Ba3Nb6Si4O26 [P31m] was studied in HSE06, where its calculated band gap equals 4.3 eV.
Within HSE06, MgAl10N2O19 [C2/m] is found to have a calculated band gap of 2.6 eV.
ordered Hg0.5Zn0.5Se [Pna2_1] was studied in HSE06, where its calculated band gap equals 1.0 eV.
Within r2SCAN+rVV10, ZnGe2B12 [Pnma] is found to have a calculated band gap of 1.6 eV.
In the lab, Si (Fd-3m) shows a band gap of 1.12 eV (diamond, 300 K). diamond cubic Si [Fd-3m] was studied in HSE06, where its calculated band gap equals 1.1 eV.
Sb2O(SO4)2 [P4_12_12] was studied in HSE06, where its calculated band gap equals 5.7 eV.
Within r2SCAN, Ti4Pt4AlGe3 [P-43m] is found to have a calculated band gap of 0.0 eV.
As measured, SiC (F-43m) has a band gap of 2.3 eV (β (cubic, 3C)). 3C-SiC [F-43m] was studied in r2SCAN+rVV10, where its calculated band gap equals 1.7 eV.
Within r2SCAN+rVV10, InAsF6 [R-3] is found to have a calculated band gap of 3.7 eV.
Within r2SCAN+U, Ni3Pt3Rh4Ir2O18 [P3] is found to have a calculated band gap of 1.1 eV.
Within r2SCAN+rVV10, In(SeO3)Cl [Pnma] is found to have a calculated band gap of 3.3 eV.
Within r2SCAN, LiBaGa3N4 [P2/m] is found to have a calculated band gap of 1.6 eV.
Measurements on TlCl (cubic, Pm-3m) find a band gap of 3.2 eV. TlCl [Cmmm] was studied in r2SCAN, where its calculated band gap equals 2.4 eV.
Within r2SCAN, LiZrNiIn [F-43m] is found to have a calculated band gap of 0.8 eV.
Sn3TeSe2 [P21/c] was studied in HSE06, where its calculated band gap equals 0.9 eV.
Within r2SCANh, Rb3LuGe2O7 [P63/mmc] is found to have a calculated band gap of 4.8 eV.
LiAg2VS4 [Pmn2_1] was studied in HSE06, where its calculated band gap equals 1.6 eV.
HfTa3O6 [R-3] was studied in HSE06, where its calculated band gap equals 2.1 eV.
Within r2SCAN, CaCoIn4 [Pmma] is found to have a calculated band gap of 0.0 eV.
Measurements on Ga1.5Al0.5O3 (alloy, monoclinic beta, C2/m) find a band gap of 5.15 eV (film, XPS energy loss onset). ordered Ga1.5Al0.5O3 [Cm] was studied in HSE06, where its calculated band gap equals 4.6 eV.
Within DD-RSH-CAM with spin-orbit coupling, CuZn2AlSe4 [I-42m] is found to have a calculated band gap of 2.9 eV.
Bi8SiF6 [P422] was studied in HSE06, where its calculated band gap equals 0.8 eV.
Within HSE06, Cs8TlPb6BiO12 [P1] is found to have a calculated band gap of 2.2 eV.
Within r2SCAN, CsHf2Zr4As3Te6 [C2/m] is found to have a calculated band gap of 0.0 eV.